Computed values

Formula  Space group  Case  Functional  Remark  Result  experiment
alpha-Bi2Mg3  -  -  LDA  -  VRH shear modulus G 16.96 GPa; Hill Young's modulus EH 45.00 GPa; elastic tensor component C11 68.11 GPa; elastic tensor component C12 39.93 GPa; elastic tensor component C13 25.35 GPa; elastic tensor component C33 71.94 GPa  shear modulus 13.4 GPa (resonant ultrasound spectroscopy), Young's modulus 36 GPa (by resonant ultrasound spectroscopy)
magnesiochromite (Cr2MgO4)  -  -  CHGNet 0.3.0 (machine-learned potential)  not the ground state  VRH shear modulus G 45.20 GPa; Hill Young's modulus EH 121.0 GPa; elastic tensor component C11 170.6 GPa; elastic tensor component C12 101.8 GPa; elastic tensor component C44 54.29 GPa; Poisson's ratio νH in the Hill approximation 0.338  -
InS  P-6m2  -  PET-OMat-S+D3(BJ) (machine-learned potential)  -  VRH shear modulus G 17.77 GPa; Hill Young's modulus EH 44.38 GPa; elastic tensor component C11 72.94 GPa; elastic tensor component C12 20.83 GPa; elastic tensor component C13 12.67 GPa; elastic tensor component C33 40.15 GPa  -
GaAl3As3Bi  R3m, no. 160  -  PET-MAD-S 1.6+D3(BJ) (machine-learned potential)  -  VRH shear modulus G 34.32 GPa; Hill Young's modulus EH 86.80 GPa; elastic tensor component C11 110.7 GPa; elastic tensor component C12 39.23 GPa; elastic tensor component C13 31.22 GPa; elastic tensor component C33 129.0 GPa  -
Ti2CoP2Cl2  Cm, no. 8  -  PET-OMat-S (machine-learned potential)  -  VRH shear modulus G 23.70 GPa; Hill Young's modulus EH 57.94 GPa; Poisson's ratio νH in the Hill approximation 0.222; longitudinal sound velocity vl (polycrystalline) 4.270 km/s; transverse sound velocity vt of the polycrystalline aggregate 2.552 km/s; Debye temperature ΘD from the average sound velocity 316.6 K  -
indium gallium scandium nitride InGa2ScN4  P-42m, no. 111  -  SevenNet-0 (machine-learned potential)  -  VRH shear modulus G 59.82 GPa; Hill Young's modulus EH 157.8 GPa; elastic tensor component C11 187.8 GPa; elastic tensor component C12 119.2 GPa; elastic tensor component C13 121.8 GPa; elastic tensor component C33 206.8 GPa  -
trigonal Te  P3121  -  r2SCAN  -  VRH shear modulus G 11.36 GPa; Hill Young's modulus EH 27.64 GPa; elastic tensor component C11 20.53 GPa; elastic tensor component C12 5.24 GPa; elastic tensor component C13 17.00 GPa  shear modulus 16 GPa (trigonal), Young's modulus 41 GPa, C11 33 GPa, C12 9 GPa (single crystal, 293 K, ultrasonic), C13 26 GPa
Sn2CSi5  Cm, no. 8  -  PBE  -  VRH shear modulus G 22.70 GPa; Hill Young's modulus EH 62.17 GPa  -
intermetallic Ag3Zn3CdSn  Pmm2, no. 25  -  SevenNet-0 (machine-learned potential)  -  VRH shear modulus G 8.49 GPa; Hill Young's modulus EH 24.38 GPa; Poisson's ratio νH in the Hill approximation 0.435; longitudinal sound velocity vl (polycrystalline) 3.017 km/s; transverse sound velocity vt of the polycrystalline aggregate 1.021 km/s; Debye temperature ΘD from the average sound velocity 129.3 K  -
Ga2InB3As2P4  P1, no. 1  -  PET-MAD-S 1.6 (machine-learned potential)  -  VRH shear modulus G 64.03 GPa; Hill Young's modulus EH 157.0 GPa; Poisson's ratio νH in the Hill approximation 0.226; estimated Vickers hardness (empirical correlation) 9.668 GPa; longitudinal sound velocity vl (polycrystalline) 6.343 km/s; transverse sound velocity vt of the polycrystalline aggregate 3.773 km/s  -
Cu3Au-type Au3Pd  -  -  PET-OMat-S (machine-learned potential)  -  VRH shear modulus G 22.96 GPa; Hill Young's modulus EH 65.39 GPa; elastic tensor component C11 159.9 GPa; elastic tensor component C12 135.0 GPa; elastic tensor component C44 34.53 GPa; Poisson's ratio νH in the Hill approximation 0.424  -
Fe2CoPd3Ni2  Amm2  -  PET-OMat-S (machine-learned potential)  -  VRH shear modulus G 77.00 GPa; Hill Young's modulus EH 198.4 GPa; Poisson's ratio νH in the Hill approximation 0.288; longitudinal sound velocity vl (polycrystalline) 5.149 km/s; transverse sound velocity vt of the polycrystalline aggregate 2.809 km/s; Debye temperature ΘD from the average sound velocity 397.6 K  -
BiSb3SeTe5  Cm, no. 8  -  SevenNet-0+D3(BJ) (machine-learned potential)  -  VRH shear modulus G 12.27 GPa; Hill Young's modulus EH 33.58 GPa  -
Sn3P4  P63/m  -  PET-MAD-S 1.6 (machine-learned potential)  -  VRH shear modulus G 18.58 GPa; Hill Young's modulus EH 49.33 GPa; elastic tensor component C11 73.10 GPa; elastic tensor component C12 38.36 GPa; elastic tensor component C13 29.90 GPa; elastic tensor component C33 86.04 GPa  -
simple cubic Sn  -  at 1 GPa  PBE+D3(BJ)  -  VRH shear modulus G 14.05 GPa; Hill Young's modulus EH 39.01 GPa; elastic tensor component C11 139.5 GPa; elastic tensor component C12 17.16 GPa; elastic tensor component C44 1.62 GPa; Poisson's ratio νH in the Hill approximation 0.388  Sn (I41/amd) at ambient pressure: Young's modulus 54.3 GPa (polycrystal, 291 K, cast, static or longitudinal vibrations); Sn (beta (white tin), I41/amd) at ambient pressure: Poisson's ratio 0.33; Sn (β (tetragonal), I41/amd) at ambient pressure: shear modulus 20.6 GPa
B2 TiCo  -  -  LDA  doubtful  VRH shear modulus G 39.58 GPa; Hill Young's modulus EH 111.8 GPa; elastic tensor component C11 239.5 GPa; elastic tensor component C12 197.0 GPa; elastic tensor component C44 59.91 GPa; Poisson's ratio νH in the Hill approximation 0.412  shear modulus 54 GPa, Young's modulus 143 GPa, C11 203 GPa (rectangular parallelepiped resonance), C12 129 GPa (rectangular parallelepiped resonance), C44 68 GPa (rectangular parallelepiped resonance)
MgCd2ZnO4  Pm  -  SevenNet-0 (machine-learned potential)  -  VRH shear modulus G 28.32 GPa; Hill Young's modulus EH 77.81 GPa  -
Ni3CoGe2Si2  Pm, no. 6  -  SevenNet-0 (machine-learned potential)  -  VRH shear modulus G 35.00 GPa; Hill Young's modulus EH 97.67 GPa  -
cobalt nickel boride CoNi3B2  Fmm2, no. 42  -  PET-OMat-S (machine-learned potential)  -  VRH shear modulus G 100.9 GPa; Hill Young's modulus EH 267.7 GPa  -
barium titanium tantalum oxide Ba2TiTaO6  P4/mmm, no. 123  -  PET-OMat-S (machine-learned potential)  -  VRH shear modulus G 96.60 GPa; Hill Young's modulus EH 240.7 GPa; elastic tensor component C11 309.9 GPa; elastic tensor component C12 95.97 GPa; elastic tensor component C13 89.76 GPa; elastic tensor component C33 257.4 GPa  -
Cs4SeS4  P-43m, no. 215  -  PBEsol+D3(BJ)  -  VRH shear modulus G 8.42 GPa; Hill Young's modulus EH 22.19 GPa; elastic tensor component C11 37.15 GPa; elastic tensor component C12 11.85 GPa; elastic tensor component C44 6.38 GPa  -
gallium aluminum phosphide GaAlP2  R3m, no. 160  keeping the GaAlAs2 lattice  PET-OMat-S+D3(BJ) (machine-learned potential)  -  VRH shear modulus G 45.07 GPa; Hill Young's modulus EH 102.5 GPa; elastic tensor component C11 113.1 GPa; elastic tensor component C12 17.47 GPa; elastic tensor component C13 10.83 GPa; elastic tensor component C33 119.8 GPa  -
Al2Ga4P3As3  P3m1, no. 156  keeping the In4Al2P3As3 lattice  PBE  -  VRH shear modulus G 35.16 GPa; Hill Young's modulus EH 76.13 GPa; elastic tensor component C11 81.04 GPa; elastic tensor component C12 9.75 GPa; elastic tensor component C13 0.91 GPa; elastic tensor component C33 88.35 GPa  -
Pb2GeSe3  P-3m1, no. 164  -  LDA  doubtful  VRH shear modulus G 39.67 GPa; Hill Young's modulus EH 98.19 GPa; elastic tensor component C11 111.4 GPa; elastic tensor component C12 27.43 GPa; elastic tensor component C13 46.55 GPa; elastic tensor component C33 97.66 GPa  -